DFT results

GGA-PBEsol gives a neutral Sr-on-Al antisite in double perovskite Sr2AlTaO6 [Fm-3m] (40-atom cell) a mean outward relaxation of the nearest neighbours around the defect of 0.203 angstrom and a maximum host-atom displacement of 0.807 angstrom.
GGA-PBEsol predicts that 1T-PdSe$_2$ [P-3m1] has a density of states within about 0.4 eV of the Fermi energy of 0.391 states/eV per atom.
PET-MAD-S 1.6 (machine-learned potential) gives ordered ZnSe$_{0.75}$Te$_{0.25}$ [Amm2] a heat of formation of -0.78 eV/atom.
HSE06 gives rhombohedral GeTe (11-20) (6.2 Å thick film) an electron affinity (EA) of 4.20 eV. Measurements on GeTe (R3m) find an electron affinity of 4.2 eV (2e+20 carriers per cm³, from Al-Al2O3-GeTe junction, tunnelling).
GGA-PBEsol predicts that ordered Cd$_{0.4}$Zn$_{0.6}$S$_{0.8}$Se$_{0.2}$ [R3m] has a calculated min. direct gap of 1.180 eV.
GGA-PBE gives a molybdenum-for-manganese substitution in MnV [Pm-3m] (25% Mo-doped) (remark: doubtful) a ΔV$_{atom}$/V$_{atom}$ of 6.674 %.
LDA predicts that CuPt-ordered In$_{0.5}$Ga$_{0.5}$P (11-20) (4.1 Å thick film) has an electron affinity (EA) of 3.93 eV.
rSCAN gives a sheet of rhombohedral Bi2Se3 [R-3m] (3 layers) an electron affinity (EA) of 5.10 eV.
GGA-PBE gives monoclinic InGaO3 [C2/m] a heat of formation of -1.70 eV/atom.
GLLB-SC predicts that Ge$_2$N$_2$O [Cmc2$_1$] has a calculated band gap of 4.23 eV.
PET-OMat-S (machine-learned potential) gives a germanium-for-antimony substitution in AgLi$_2$Sb [Cmcm] (site fraction 1/8) a substitutional energy of 0.89 eV.
GGA-PBEsol predicts that the (100) surface of CoNi2Si6 [Immm] (3.8 Å film) has a specific surface energy of 1.65 J/m^2.
LDA gives a sheet of Bi$_2$Te$_2$Se [R-3m] (layer count 2) an ionization potential of 5.14 eV.
mBJ gives a neutral germanium vacancy (6-fold site) in ordered Sn$_{1.5}$Ge$_{1.5}$N$_4$ [R-3m] (28 atoms/cell) a net μ$_{spin}$ per cell of 4 μB and a largest single-site spin moment (m$_{max}$) of 0.486 μB.
LDA predicts that CuCoSi$_2$ (0 1 0) [Pmc2$_1$] (11.5 Å thick film) (remark: doubtful: it includes the strain energy of another functional's geometry) has a specific surface energy of 2.16 J/m^2.
GGA-PBE gives a neutral indium-on-aluminum antisite (site 1 of 2) in ordered In$_{0.4}$Ga$_{0.2}$Al$_{0.4}$N [R3m] (30 atoms/cell) a calculated widest band gap in the vicinity of the Fermi level of 0.683 eV and a calculated gap between the highest occupied and lowest unoccupied levels of 0.683 eV.
GGA-PBEsol predicts that ordered W$_{0.5}$Mo$_{0.5}$Ge$_{0.5}$Si$_{1.5}$ [Amm2] has an a of 4.566 angstrom, a cell length b of 4.562 angstrom, a cell parameter along the c axis of 7.914 angstrom, a theoretical density of 8.797 g/cm^3, an average nearest-neighbour interatomic distance of 2.606 angstrom and a shortest nearest-neighbor distance of 2.583 angstrom.
PET-OMAD-S (machine-learned potential) gives In substituting for Mo in Mo [Im-3m] (1 in 32) a substitutional energy of 1.04 eV.
GGA-PBEsol predicts that ordered Zn$_{0.75}$Cd$_{0.25}$S$_{0.5}$Se$_{0.25}$Te$_{0.25}$ [Cm] has a hole effective mass m$_h$* harmonically averaged over directions of 0.245 mₑ and an energy of mixing ΔE$_{mix}$ (reference states: Cd$_4$S$_2$SeTe and Zn$_4$S$_2$SeTe, both in space group Pm) of 14.95 meV atom⁻¹.
rev-vdW-DF2 gives ordered W$_{0.5}$Mo$_{0.5}$Te$_2$ [Pmma] an a of 14.08 angstrom, a cell length b of 3.536 angstrom, a cell parameter along the c axis of 6.125 angstrom, a theoretical density of 8.603 g/cm^3, an average nearest-neighbour interatomic distance of 2.733 angstrom and an average interlayer spacing of 7.042 angstrom.
RPBE gives ordered InAs$_{0.5}$Sb$_{0.5}$ (11-20) [P3m1] (8.9 Å thick film) an ionization potential of 4.81 eV.
PET-OMat-S+D3(BJ) (machine-learned potential) gives a neutral selenium vacancy in MoSSe [P-3m1] (24-atom cell, μ$_i$ = μ$_i$(pure element)) a ΔE$_f$ of 2.96 eV.
LDA predicts that CrB-type CaSi (remark: doubtful: it includes the strain energy of another functional's geometry) has a heat of formation of -0.63 eV/atom. Experimentally, CaSi (Cmcm) has a formation enthalpy of -99.21 kJ/mol (powder, 298 K, Knudsen effusion mass spectrometry and microbalance).
HSE06@PBE predicts that a sheet of Sb2Se3 [Pnma] (2 layers) has an electron affinity (EA) of 4.05 eV. In the lab, Sb2Se3 (Pnma) shows an electron affinity of 4.15 eV.